Calculated properties

| Compound | Symmetry | Case | Theory | Volume [Å³/atom] | expt. |
|---|---|---|---|---|---|
| CoNi2Fe | I-4m2 | - | EAM (force field) | 11.1 | - |
| P | Cmce | under biaxial strain of +1% in the (010) plane | LDA | 17.8 | unstrained P (Cmce): volume 19.03 Å³/atom (293 K, diffraction) |
| zinc-blende GaP | - | - | r²SCAN | 20.6 | volume 20.24 Å³/atom (diffraction) |
| CoMn | P-6m2 | - | SevenNet-l3i5 (machine-learned potential) | 10.3 | - |
| hexagonal Ge2Sb2Te5 | - | under 3 GPa pressure | rev-vdW-DF2 | 28.3 | - |
| SrAl2TiO6 | P4/mmm | - | GGA-PBE | 10.1 | - |
| zinc-blende InP | F-43m | - | revPBE | 27.3 | volume 25.41 Å³/atom (diffraction) |
| Ca2ScVO6 | I4/m | under biaxial strain of +2% in the (001) plane | LDA | 11.2 | - |